Computed values

formula & space group & system & method & remark & result & experiment \\
\hline
YZrPt & P4/nmm & - & r2SCAN meta-GGA & - & D_calc 8.552 g/cm³; mean nearest-neighbour distance 2.745 Å; a 4.655 Å; lattice parameter c 6.724 Å; mean distance d_avg of the 4 nearest atoms from the Zr site 2.707 Å & - \\
Sn2GeSi & P-4m2 & -0.5% biaxial strain in the (001) plane & GFN1-xTB (tight binding) & - & cell volume per atom 27.8 Å^3/atom & - \\
Hf2TiSnC4 & P3m1 & - & rSCAN & - & cell volume per atom 15.1 Å^3/atom & - \\
FrScO2 & I-42d & - & TASK & - & electron effective mass 0.35 m₀ & - \\
WTa2Pt & P4/mmm & - & DFT (PBEsol) & - & elastic stiffness c13 238.2 GPa; elastic stiffness c33 335.5 GPa; elastic stiffness c44 112.4 GPa; VRH Poisson's ratio 0.353; longitudinal acoustic velocity (polycrystalline average) 4.509 km s⁻¹; transverse sound velocity v_t of the polycrystalline aggregate 2.147 km s⁻¹ & - \\
SiGeS4 & P2_1 & - & SevenNet-l3i5+D3(BJ) (machine-learned potential) & - & heat of formation -0.58 eV/atom & - \\
Cd5Se3Te2 & Imm2 & (010)-plane biaxial strain: +1.6% & bond-order (force field) & - & softest optical mode frequency at q = 0 (negative if unstable) 44.31 cm⁻¹ & - \\
rock-salt yttrium arsenide & Fm-3m & - & vdW-DF2 & - & cell volume per atom 26.5 Å^3/atom & volume = 24.21 Å³/atom (diffraction) \\
In3Al3Sb2As4 & P3m1 & - & SG4 & without LO-TO splitting & top zone-centre optical mode 363 cm⁻¹ & - \\
InAl4P4As & R3m & - & DFT (PBEsol) & - & elastic stiffness c13 43.35 GPa; elastic stiffness c33 152.5 GPa; elastic stiffness c44 36.07 GPa; VRH Poisson's ratio 0.279; empirically estimated Vickers hardness 6.210 GPa; longitudinal acoustic velocity (polycrystalline average) 6.470 km s⁻¹ & - \\
Tl2MnSnSe4 & I-42m & at the lattice parameters of Tl2MnSnTe4 & HSE06 hybrid DFT & - & calculated band gap E_g 1.55 eV & - \\
CdZnSnSe4 & I-4 & - & WC & - & cell volume per atom 26.5 Å^3/atom & - \\
Nb2Pt & I4/mcm & at 6 GPa & r2SCAN meta-GGA & - & cell volume per atom 17.3 Å^3/atom & - \\
Sr2AgZn & Amm2 & - & DFT-LDA & - & heat of formation -0.24 eV/atom & - \\
CoNi2 & I4/mmm & - & r2SCAN+SOC & - & net magnetization 1.06 Bohr magnetons per atom & - \\
Cu3AuZn4 & P4/mmm & - & r2SCAN meta-GGA & - & cell volume per atom 13.3 Å^3/atom & - \\
GaAlBAs3 & Imm2 & - & rSCAN & doubtful: it includes the strain energy of another functional's geometry & heat of formation -0.22 eV/atom & - \\
Sc2LaAl9 & R-3m & - & PET-OMat-S (machine-learned potential) & - & softest optical mode frequency at q = 0 (negative if unstable) 99.52 cm⁻¹ & - \\
CaPt2GaSi & I4mm & - & PET-OMat-S (machine-learned potential) & - & cell volume per atom 18.3 Å^3/atom & - \\
rock-salt InN & Fm-3m & -1% uniaxial strain along [111] & PET-OMAD-S (machine-learned potential) & - & cell volume per atom 12.5 Å^3/atom & unstrained InN (P63mc): volume = 15.39 Å³/atom (diffraction) \\
Na3CrH6 & R-3 & - & r2SCAN meta-GGA & - & heat of formation -0.26 eV/atom & - \\
SrSc2TiO6 & P-3m1 & - & DFT (PBEsol) & - & cell volume per atom 12.8 Å^3/atom & - \\
Ba2AgP & R-3m & - & r2SCAN meta-GGA & - & heat of formation -0.78 eV/atom & - \\
Sc2AsPO6 & R3m & - & HSE06 hybrid DFT & - & calculated band gap E_g 4.98 eV & - \\